compound & space group & case & method & remark & result & experiment \\
\hline
ordered InSe$_{0.5}$S$_{0.5}$ & P-6m2, no. 187 & - & PET-MAD-S 1.6+D3(BJ) (machine-learned potential) & - & Hill shear modulus 16.26 GPa; isotropic Young's modulus in the Voigt–Reuss–Hill (VRH) scheme 41.48 GPa; elastic stiffness c11 73.63 GPa; elastic stiffness c12 26.73 GPa; elastic stiffness c13 13.72 GPa; elastic stiffness c33 39.27 GPa & - \\
W & Im-3m, no. 229 & - & RPBE & - & N(E) within ~0.2 eV of E$_F$ 0.449 states/eV per atom; mean Fermi velocity ⟨v$_F$⟩ 7.917 10⁵ m/s & - \\
Cu2HgSnS4 & I-4 & - & DFT (PBE) & - & E$_{form}$ -0.30 eV per atom & - \\
AlIn2GaO6 & R3 & - & MACE-MPA-0+D3(BJ) (machine-learned potential) & - & compression modulus 188 GPa & - \\
CoCuAl & I4mm, no. 107 & - & DFT (PBEsol) & - & compression modulus 174 GPa & - \\
MnSb & P6$_3$/mmc, no. 194 & - & r2SCAN meta-GGA & - & net spin moment 1.67 μB per atom & saturation moment per atom 1.75 μB \\
ordered Zr$_{0.5}$Ti$_{0.5}$O$_2$ & I-4m2, no. 119 & uniaxial strain ε = -3% along [001] & rigid-ion Morse (force field) & without LO-TO splitting & highest-frequency Γ mode without LO–TO splitting 933 1/cm & unstrained Zr0.5Ti0.5O2 (alloy, Pbcn): highest zone-centre phonon 799 cm⁻¹ (Raman spectroscopy) \\
IrRh & P4/mmm & -0.75% biaxial strain in the (001) plane & PET-OMAD-S (machine-learned potential) & without LO-TO splitting & highest-frequency Γ mode without LO–TO splitting 205 1/cm & - \\
alpha-Si$_3$N$_4$ & - & +1% biaxial (0001) strain at constant perpendicular cell length & DFT (PBE) & - & strain energy 3.470 meV atom⁻¹; average in-plane normal stress (+ tensile, − compressive) 5.208 GPa & - \\
Ag$_3$SbO$_3$ & R3c, no. 161 & - & mBJ & - & m$_e$* 1.54 m₀ & - \\
InAuO & Cmme, no. 67 & - & SCAN & - & N(E) within ~0.2 eV of E$_F$ 0.074 states/eV per atom & - \\
BaSr$_2$P$_2$O$_8$ & R-3m, no. 166 & biaxial ε$_∥$ = +1.5%, (0001) plane & SevenNet-l3i5+D3(BJ) (machine-learned potential) & - & mean atomic volume 13.7 Å³ per atom & - \\
ZnTe & Cmcm, no. 63 & - & HSE06 hybrid DFT & - & calculated bandgap 0.00 eV & ZnTe (phase not stated): band gap 2.25 eV (direct, mainly room-temperature values) \\
PdCdSb$_3$ & I4mm, no. 107 & - & DFT (PBEsol) & doubtful & N(E) within ~0.2 eV of E$_F$ 0.490 states/eV per atom & - \\
ordered In$_{0.4}$Ga$_{0.6}$P & R3m, no. 160 & - & PET-OMat-S+D3(BJ) (machine-learned potential) & - & mean atomic volume 22.3 Å³ per atom & - \\
In$_6$NI$_3$ & Fm-3m, no. 225 & - & DFT (PBEsol) & - & calculated density 5.268 g/cm3; mean nearest-neighbour (NN) spacing 2.781 Å; a-axis lattice constant 11.10 Å; first-shell ⟨d⟩ at the In site 2.396 Å & - \\
Tb$_2$Co$_{21}$B$_6$ & Fm-3m, no. 225 & - & DFT (PBE) & - & mean atomic volume 10.5 Å³ per atom & - \\
Ni$_3$Au & Imm2, no. 44 & - & DFT (PBEsol) & - & N(E) within ~0.2 eV of E$_F$ 1.646 states/eV per atom; mean Fermi velocity ⟨v$_F$⟩ 1.794 10⁵ m/s; spin polarization ratio near the Fermi energy -75.75 %; largest local magnetic moment (spin contribution) 0.559 μB & - \\
CoCu & P4/nmm, no. 129 & - & DFT (PBEsol) & - & net spin moment 0.72 μB per atom & - \\
Mn11IrRh3 & Fm-3m & - & DFT (PBE) & - & mean atomic volume 14.6 Å³ per atom & - \\
CaPrMn4O7 & C2 & - & PBE+U & - & E$_{form}$ -2.41 eV per atom & - \\
InAl5N6 & R3 & - & DFT (PBEsol) & - & E$_{form}$ -1.18 eV per atom & - \\
CdSiAs$_2$ & P3m1, no. 156 & - & PBE+D3(BJ) & - & N(E) within ~0.2 eV of E$_F$ 0.377 states/eV per atom; mean Fermi velocity ⟨v$_F$⟩ 3.833 10⁵ m/s & - \\
Ca5OSe4 & I4/mmm & at 8 GPa & DFT (PBEsol) & - & a-axis lattice constant 3.908 Å; c 27.11 Å; calculated density 4.270 g/cm3; mean nearest-neighbour (NN) spacing 2.599 Å; shortest Se nearest-neighbour distance 2.662 Å; maximum first-shell bond length around selenium 2.962 Å & - \\
Li$_8$PbO$_6$ & R-3, no. 148 & - & DFT (PBE) & - & calculated minimum direct band gap 2.698 eV & - \\
antiperovskite Ca$_3$PbO & - & uniaxial [110] strain of +2%, laterally clamped & PBEsol0 & - & calculated minimum direct band gap 0.345 eV & - \\
ZrCl$_4$ & P2/c, no. 13 & - & PBE0@PBE & - & calculated bandgap 5.92 eV & - \\
Ta$_3$VO$_{10}$ & Pm, no. 6 & - & optB88-vdW & - & harmonic average of the effective mass of holes over crystal directions 3.164 m₀ & - \\
beta-LaSc$_3$B$_4$O$_{12}$ & - & - & DFT (PBEsol) & - & harmonic average of the effective mass of holes over crystal directions 1.577 m₀ & - \\
wurtzite AlSb & P63mc & +1% biaxial strain in the (11-20) plane, other dimensions held & HSE06 hybrid DFT & - & calculated bandgap 1.44 eV & unstrained AlSb (zincblende, F-43m): band gap 1.65 eV \\
C15 Au$_2$Pb & - & biaxial ε$_∥$ = +2.4%, (110) plane & EAM (force field) & - & mean atomic volume 21.5 Å³ per atom & unstrained Au2Pb (Fd-3m): volume 20.75 Å³/atom (diffraction) \\
ordered In$_{0.5}$Ga$_{0.5}$N & Cm, no. 8 & uniaxial strain ε = +1% along [010] & PET-OMat-S (machine-learned potential) & - & strain energy 0.872 meV atom⁻¹; uniaxial tensile stress (negative in compression) 2.001 GPa & - \\